Computed values

compound & symmetry & method & result & expt. \\
\hline
Ba5I4Sn & I4/m, tetragonal & r2SCAN+rVV10 & mean Bader charge (Ba) 1.22 e; mean Bader charge (Sn) -2.20 e; mean Bader charge (I) -0.98 e & - \\
AlSi3Sr2 & Imm2, orthorhombic & r²SCAN & permittivity at 633 nm (ε1) 0.90; permittivity at 633 nm (ε2) 10 & - \\
AmBa2MoO6 & C2/m, monoclinic & HSE06 & calculated band gap 1.19 eV & - \\
MnPd7Te2 & I4/mmm, tetragonal & r²SCAN & permittivity at 633 nm (ε1) -6.1; permittivity at 633 nm (ε2) 25 & - \\
Nb4Pt5Sn5 & I-4 & r²SCAN & hole mass (in the ab plane) 7.0 m_e; hole mass (along c) 0.81 m_e & - \\
Ba2MnF6 & I4/mmm & r2SCAN+U & mean Bader basin volume (Ba) 23.9 Å³; mean Bader basin volume (Mn) 9.3 Å³; mean Bader basin volume (F) 14.2 Å³ & - \\
Ir6RuV & P4/mmm, tetragonal & r²SCAN & interband ε2 (0.5 eV) 181; interband ε2 (0.75 eV) 105; interband ε2 (1 eV) 66; interband ε2 (1.25 eV) 51; interband ε2 (1.5 eV) 47; interband ε2 (2 eV) 43 & - \\
MoSe2 & P-6m2, hexagonal & r2SCAN + spin-orbit coupling & valence spin splitting 0.00 meV; conduction spin splitting 26 meV & - \\
Fe2NiGa & I4/mmm & r²SCAN & volume 11.9 Å³ per atom & Fe2NiGa (Fm-3m): volume 12.07 Å³/atom (diffraction) \\
CuHfPt & Cmcm, orthorhombic & r²SCAN & colour CIELAB (L*) 73; colour CIELAB (a*) 4; colour CIELAB (b*) 8; colour CIELAB (C*) 9 & - \\
CaLaRu6B4 & Pmmm & r²SCAN & electrons per atom (filled shells, B 2p) 2.4; band centre from the Fermi level (filled shells, B 2p) -3.69 eV & - \\
HfFeNi4 & F-43m & r²SCAN & site moments (Hf) -0.18 μB; site moments (Fe) 3.23 μB; site moments (Ni) 0.42 μB & - \\